crystal, space group, case, experimental value, method, remark, result
WGeSi, P4/nmm, -, -, DFT-r2SCAN, -, density of states within about 0.2 eV of the Fermi level 0.109 states/eV per atom; shear modulus (Hill average) 179.3 GPa; Young's modulus (Hill average) 417.9 GPa; elastic constant C11 403.5 GPa; elastic constant C12 115.8 GPa; elastic constant C13 93.32 GPa
PtAg2, P-3m1, on the lattice of PtCu2, -, DFT (LDA), -, density of states within about 0.2 eV of the Fermi level 0.285 states/eV per atom; mean Fermi velocity 10.65 10⁵ m/s
SnAs, I4mm, -, -, LDA (VWN), -, density of states within about 0.2 eV of the Fermi level 0.273 states/eV per atom; mean Fermi velocity 13.12 10⁵ m/s
boron phosphide, "P6_3/mmc, no. 194", -, -, WC, -, density of states within about 0.2 eV of the Fermi level 0.270 states/eV per atom; mean Fermi velocity 10.47 10⁵ m/s; energy relative to the zinc blende structure 1146 meV/atom
L12 ScPt3, "Pm-3m, no. 221", -, -, optB88-vdW, -, density of states within about 0.2 eV of the Fermi level 0.729 states/eV per atom; mean Fermi velocity 3.786 10⁵ m/s
niobium carbide, "P-6m2, no. 187", using the NbN cell parameters, -, optB88-vdW, -, density of states within about 0.2 eV of the Fermi level 0.735 states/eV per atom; mean Fermi velocity 4.062 10⁵ m/s
CsCl-type ZrRu, -, -, -, DFT-PBE, -, "density of states within about 0.2 eV of the Fermi level 0.299 states/eV per atom; Drude plasma energy (mean over directions) 4.973 eV; resistivity times mean free path, ρλ (mean over directions) 15.62 10⁻¹⁶ Ω m²"
B2 AlPt, Pm-3m, -, -, WC, -, density of states within about 0.2 eV of the Fermi level 0.330 states/eV per atom
Pt2Cu, "P-3m1, no. 164", using the Al2Cu cell parameters, -, DFT-PBEsol, -, "density of states within about 0.2 eV of the Fermi level 1.238 states/eV per atom; mean Fermi velocity 3.769 10⁵ m/s; Drude plasma energy (mean over directions) 6.864 eV; Drude plasma energy (in the basal plane) 6.988 eV; Drude plasma energy (along c) 6.607 eV; resistivity times mean free path, ρλ (mean over directions) 5.323 10⁻¹⁶ Ω m²"
cubic Laves phase LaAl2, Fd-3m, -, -, LAK, -, density of states within about 0.2 eV of the Fermi level 0.567 states/eV per atom
NbW3, Pm-3m, on the lattice of NbIr3, -, DFT-PBEsol, -, density of states within about 0.2 eV of the Fermi level 1.235 states/eV per atom; mean Fermi velocity 4.167 10⁵ m/s; elastic constant C12 602.2 GPa; elastic constant C44 -213.3 GPa
TiMo3, "Cmmm, no. 65", -, -, DFT (LDA), -, density of states within about 0.2 eV of the Fermi level 0.881 states/eV per atom; mean Fermi velocity 4.542 10⁵ m/s
HfZrTiN3, "I4mm, no. 107", -, -, DFT-PBEsol, -, density of states within about 0.2 eV of the Fermi level 0.347 states/eV per atom; shear modulus (Hill average) 167.7 GPa; Young's modulus (Hill average) 417.5 GPa; elastic constant C11 505.5 GPa; elastic constant C12 214.4 GPa; elastic constant C13 115.9 GPa
shandite Ni3Sn2S2, -, -2.4% uniaxial deformation along [0001], -, DFT (LDA), -, "density of states within about 0.2 eV of the Fermi level 0.468 states/eV per atom; energy relative to the unstrained cell 4.474 meV/atom; uniaxial stress, positive in tension -4.089 GPa"
TaAs2, I4/mmm, -, -, DFT-PBEsol, -, density of states within about 0.2 eV of the Fermi level 0.435 states/eV per atom; mean Fermi velocity 9.083 10⁵ m/s; shear modulus (Hill average) 90.94 GPa; Young's modulus (Hill average) 229.4 GPa; elastic constant C11 269.2 GPa; elastic constant C12 123.1 GPa
Ti3CN2, P-3m1, on the lattice of Hf3CN2, -, r2SCAN+D3(BJ), -, density of states within about 0.2 eV of the Fermi level 0.497 states/eV per atom
TiAl2, "Fm-3m, no. 225", -, -, DFT-PBE, -, density of states within about 0.2 eV of the Fermi level 0.666 states/eV per atom; mean Fermi velocity 4.055 10⁵ m/s; shear modulus (Hill average) 7.91 GPa; Young's modulus (Hill average) 22.89 GPa; elastic constant C11 82.11 GPa; elastic constant C12 65.70 GPa
CaCu2Si2, "I4/mmm, no. 139", -, -, DFT-PBE, -, density of states within about 0.2 eV of the Fermi level 0.305 states/eV per atom
titanium hydride, "P4_2/mnm, no. 136", -, -, PW91, -, density of states within about 0.2 eV of the Fermi level 0.338 states/eV per atom
Hf2VN3, "P-3m1, no. 164", -, -, WC, doubtful, density of states within about 0.2 eV of the Fermi level 0.483 states/eV per atom
α-scandium, -, at 4 GPa, "Sc (P63/mmc) at ambient pressure: shear modulus = 29.1 GPa (CRC handbook value), C11 = 99.3 GPa (single crystal); Sc (hcp, P63/mmc) at ambient pressure: C12 = 39.7 GPa (300 K); Sc (hexagonal, P63/mmc) at ambient pressure: Young's modulus = 74.4 GPa", DFT-PBEsol, -, density of states within about 0.2 eV of the Fermi level 1.789 states/eV per atom; mean Fermi velocity 2.650 10⁵ m/s; shear modulus (Hill average) 38.32 GPa; Young's modulus (Hill average) 97.31 GPa; elastic constant C11 125.9 GPa; elastic constant C12 49.66 GPa
MoP, P-6m2, at 2 GPa, -, DFT-PBE, -, density of states within about 0.2 eV of the Fermi level 0.402 states/eV per atom; mean Fermi velocity 6.045 10⁵ m/s
nickeline (NiAs), P63/mmc, -1% biaxial strain in the (0001) plane, -, DFT (LDA), -, "density of states within about 0.2 eV of the Fermi level 0.516 states/eV per atom; energy relative to the unstrained cell 2.195 meV/atom; mean in-plane stress, positive in tension -2.636 GPa"
Ta2VCN2, "P3m1, no. 156", using the Ta2NbCN2 cell parameters, -, DFT (LDA), -, density of states within about 0.2 eV of the Fermi level 0.532 states/eV per atom
L11 PtCu, -, -, -, revPBE, -, density of states within about 0.2 eV of the Fermi level 0.428 states/eV per atom; mean Fermi velocity 7.477 10⁵ m/s
bcc lithium, -, ε_biax = -0.8% in the (001) plane, "unstrained Li (Im-3m): plasma energy = 6.4 eV (Drude fit to optical data), plasma energy = 6.4 eV (by fitting optical data)", rev-vdW-DF2, -, "density of states within about 0.2 eV of the Fermi level 0.483 states/eV per atom; mean Fermi velocity 8.359 10⁵ m/s; Drude plasma energy (mean over directions) 6.691 eV; Drude plasma energy (in the basal plane) 6.695 eV; Drude plasma energy (along c) 6.683 eV; resistivity times mean free path, ρλ (mean over directions) 9.480 10⁻¹⁶ Ω m²"
Ta2RuAg, I4/mmm, -, -, DFT-r2SCAN, -, "density of states within about 0.2 eV of the Fermi level 0.677 states/eV per atom; mean Fermi velocity 5.086 10⁵ m/s; Drude plasma energy (mean over directions) 5.735 eV; Drude plasma energy (in the basal plane) 5.880 eV; Drude plasma energy (along c) 5.433 eV; resistivity times mean free path, ρλ (mean over directions) 8.712 10⁻¹⁶ Ω m²"
hexagonal close-packed titanium, -, -, plasma energy = 2.52 eV (Drude fit by eye to infrared optical constants), revPBE, -, "density of states within about 0.2 eV of the Fermi level 1.031 states/eV per atom; mean Fermi velocity 2.666 10⁵ m/s; Drude plasma energy (mean over directions) 3.942 eV; Drude plasma energy (in the basal plane) 3.906 eV; Drude plasma energy (along c) 4.016 eV; resistivity times mean free path, ρλ (mean over directions) 11.42 10⁻¹⁶ Ω m²"
W3Re2, "R-3m, no. 166", -, -, optB86b-vdW, -, density of states within about 0.2 eV of the Fermi level 0.712 states/eV per atom
face-centered cubic silver, -, -, -, DFT-PBE, doubtful, density of states within about 0.2 eV of the Fermi level 0.263 states/eV per atom
MoVC2, R3m, -, -, r2SCAN+SOC, -, density of states within about 0.2 eV of the Fermi level 0.665 states/eV per atom; mean Fermi velocity 3.461 10⁵ m/s
tetragonal yttrium dicarbide, "I4/mmm, no. 139", at 6 GPa, -, r2SCAN+SOC, -, density of states within about 0.2 eV of the Fermi level 0.234 states/eV per atom; mean Fermi velocity 9.926 10⁵ m/s